Simulation summary

* PtCo (P4/nmm): MEAM (force field) V/N 13.3 Å^3/atom [observed: PtCo (P4/mmm): volume = 13.34 Å³/atom (diffraction)]
* CuPt₃Pd₃Co₄Fe (Pm): MACE-MPA-0 (machine-learned potential) bulk modulus K 195 GPa
* TiLiCsF₆ (P312): PET-MAD-S 1.6 (machine-learned potential) formation enthalpy -3.54 eV atom⁻¹
* Bi₂Ni₃Te₂, (001)-oriented film, around 12 Å in thickness, indices relative to the ordered structure's axes: r²SCAN calculated electronic band gap 0.00 eV
* In2Ga2PAs3 (P-4m2): HSE calculated largest Eg near the Fermi energy 0.958 eV, calculated E_LUMO − E_HOMO 0.958 eV
* SnTa₃ (Pm3̄n), Al replacing Sn, substituted fraction x = 1/16: r²SCAN energy of substitution -0.27 eV
* GaAl₄B₅P₈As₂ (Cm): GGA-PBEsol (remark: doubtful: it relaxed to a cell whose proportions differ from the given one's by over 8%) near-Fermi-level density of states (DOS, window half-width ≈ 0.4 eV) 0.093 states/eV per atom, enthalpy of mixing ΔH_mix from the R3m end members Al₂Ga₃P₄As and Al₂B₃P₄As 54.62 meV per atom
* BiSb3Se4Te2 (Cm), sheet, 1 layer: r2SCAN+D3(BJ)-ATM formation enthalpy -0.18 eV atom⁻¹
* LaN₂ (I4/mmm), neutral La self-interstitial, supercell size: 24 atoms: LDA near-Fermi-level density of states (DOS, window half-width ≈ 0.4 eV) 0.476 states/eV per atom
* SnGeSi₄ (P3m1): r2SCAN+SOC near-Fermi-level density of states (DOS, window half-width ≈ 0.4 eV) 0.068 states/eV per atom
* 1T-palladium diselenide, two-dimensional (2D) nanosheet, 2L: rVV10 electron work function 5.23 eV [observed: PdSe2 (puckered pentagonal layered, Pbca): work function = 4.88 eV (film, 20 layers, Kelvin probe force microscopy)]
* Ir₃Ge (I4/mcm): HSE near-Fermi-level density of states (DOS, window half-width ≈ 0.4 eV) 0.406 states/eV per atom
* MAX-phase GaTi₂N: N12 calculated electronic band gap 0.00 eV
* AlGaMgO₄ (C2/m), neutral O vacancy (next to 3 Ga and 2 Mg), 42-atom cell, μi = μi(pure element): r²SCAN E_form 5.42 eV
* Fe₅Si (P4/mmm), As replacing Si, substituted fraction x = 1/4: r²SCAN near-Fermi-level density of states (DOS, window half-width ≈ 0.4 eV) 0.715 states/eV per atom, spin polarization P close to the Fermi level -45.63 %, M_tot per cell 44.68 μB, maximum atom-resolved spin moment 2.672 μB
* LiNbO3-type zinc metatitanate, Mo replacing Zn, substituted fraction x = 1/8: r²SCAN unit-cell parameter a 5.103 Å, lattice parameter c 13.74 Å, average of the 6 shortest interatomic distances from the doping site 2.104 Å, ΔV_atom/V_atom 0.726 %
* Ag₂Au₈Cr (P1̄), (001) face, film thickness 7.6 Å: r²SCAN (remark: not the ground state) calculated electronic band gap 0.00 eV
* FePt3 (P4/mmm), Ni substituting for Fe, 1 in 8: r²SCAN (remark: doubtful) near-Fermi-level density of states (DOS, window half-width ≈ 0.4 eV) 0.768 states/eV per atom, M_tot per cell 2.879 μB
* Nb₄B₂SnAs (P6̄m2), (112̄0) face, film thickness 6.6 Å: GGA-PBEsol electron work function 4.07 eV
* NaNiF3 (Cmcm), neutral F vacancy (site 1 of 2), 30-atom cell, from the pure elements: r²SCAN (remark: not the ground state) E_form 5.32 eV
* FeSi-type RuSi (P213): WC calculated largest Eg near the Fermi energy 0.225 eV, calculated E_LUMO − E_HOMO 0.225 eV [observed: band gap = 0.26 eV (electrical transport)]
* Sn₄AgAuPd₂ (P2/m), neutral Au antisite on the Sn site (next to 1 Ag, 2 Au and 3 Pd), supercell size: 32 atoms: HSE near-Fermi-level density of states (DOS, window half-width ≈ 0.4 eV) 0.332 states/eV per atom
* AlZnFe₂ (P4/mmm), neutral Zn antisite on the Al site, 32-atom cell, μi = μi(pure element): r²SCAN E_form 0.38 eV
* LaK₂RbBr₆ (R3), neutral La vacancy, 40-atom cell, μi = μi(pure element): r²SCAN E_form 11.88 eV
* Tl₂ScKI₆ (R3): r²SCAN unit-cell parameter a 8.519 Å, lattice parameter c 21.43 Å
* CuAu₈ (I4/mmm), neutral O interstitial, supercell size: 27 atoms: r²SCAN near-Fermi-level density of states (DOS, window half-width ≈ 0.4 eV) 0.258 states/eV per atom
* LaB₂C (R3̄m), neutral C antisite on the B site, supercell size: 48 atoms: GGA-PBEsol near-Fermi-level density of states (DOS, window half-width ≈ 0.4 eV) 0.296 states/eV per atom
* Ir₂Mo (Cmcm), (010) face, film thickness 14.3 Å: r2SCAN+rVV10+SOC near-Fermi-level density of states (DOS, window half-width ≈ 0.2 eV) 0.917 states/eV per atom
* HfAuAg, (110) film, about 8 Å thick, with Cu for the outermost Ag: HSE calculated electronic band gap 0.00 eV
* NiCoSi (Pnma), (001) face, film thickness 3.5 Å: TM near-Fermi-level density of states (DOS, window half-width ≈ 0.2 eV) 1.005 states/eV per atom, spin polarization P close to the Fermi level -69.11 %, maximum atom-resolved spin moment 0.872 μB
* Ga₂In₃Ba₃ (P6₃/mmc), neutral Ba vacancy (18-fold site), 32-atom cell, μi = μi(pure element): HSE (remark: doubtful: it includes the strain energy of another functional's geometry) E_form 1.93 eV
* Sc₂SbTe (R3̄m), neutral Te antisite on the Sc site, supercell size: 28 atoms: r²SCAN near-Fermi-level density of states (DOS, window half-width ≈ 0.4 eV) 0.433 states/eV per atom